Crystal	Space group	Case	Method	Remark	Result	observed
orthorhombic Co2Cu2Al (110) surface	Imm2	4.1 Å thin film	DFT (PBEsol)	-	net magnetic moment 0.6 μB per atom	-
2H-Ag (0001) surface	-	11.8 Å thin film	r2SCAN meta-GGA	-	mean distance to the nearest neighbour 2.888 Å; distance between the film's outermost nuclei 9.551 Å; shortest distance between two atoms 2.888 Å	-
TeSe2	P1	-	WC	doubtful: it includes the strain energy of another functional's geometry	energy of mixing from Te and Se in the P3121 structure -38.54 meV/atom	-
α-Li2O	-	-	rigid-ion Morse (force field)	-	volume 8 Å³ per atom	volume = 8.19 Å³/atom (diffraction)
Y3I2Cl	-	2D slab	DFT (PBEsol)	doubtful: the cell and its end members may not have kept one structure	energy of mixing from YCl and YI as such sheets -4.804 meV/atom	-
monoclinic AlBN2 (010) surface	Cm	4.1 Å thin film	DFT (PBEsol)	-	ionization potential 4.9 eV	-
Mg3HgZn2O6	P1	-	DFT-LDA	-	volume 12 Å³ per atom	-
rhombohedral CoCO3	R-3c	B_C defect, with 25% boron	DFT-LDA	not the ground state; doubtful: the moment doesn't fit the electron count, so bands are partly filled on this k-mesh	net spin moment of the cell 12.42 μB; largest spin moment on one atom 2.556 μB	-
tetragonal AlIn2Ga2P5	I-4m2	As_P defect (next to 4 In), substituted fraction x = 1/25	r2SCAN meta-GGA	doubtful: it includes the strain energy of another functional's geometry	substitution energy 0.1 eV	-
orthorhombic SbSBr	Pnma	As_S defect, substituted fraction x = 1/8	PBE+D3	doubtful: the moment doesn't fit the electron count, so bands are partly filled on this k-mesh	net spin moment of the cell 0.893 μB; largest spin moment on one atom 0.310 μB	-
monoclinic SrCaN (110) surface	P2/m	6.3 Å thin film	r2SCAN meta-GGA	-	density of states within about 0.2 eV of the Fermi level 0.373 states/eV per atom	-
monoclinic ZrTiO4 (100) surface	C2/m	12.1 Å thin film	revPBE	-	electron affinity 4.3 eV	-
α-quartz SiO2 (0001) surface	P3_121	9.1 Å thin film	MACE-MPA-0 (machine-learned potential)	-	surface energy 2.2 J/m²	SiO2 (quartz, P3121): mean surface energy = 0.78 J/m² (powder)
HgMg3S2Se2	P3m1	(11-20) surface, 10.4 Å film	r2SCAN meta-GGA	-	mean distance to the nearest neighbour 2.467 Å; distance between the film's outermost nuclei 8.799 Å; shortest distance between two atoms 2.345 Å	-
rhombohedral MgZnO2	R3m	neutral Li_i defect, +3% biaxial strain in the (0001) plane (cubic {111}), 28-atom supercell, referenced to the pure elements	AM05	doubtful: it includes the strain energy of another functional's geometry	formation energy -0.2 eV	-
rhombohedral MgZn2S3 (11-20) surface	R3m	7.7 Å thin film	DFT (PBEsol)	-	surface energy 0.5 J/m²	-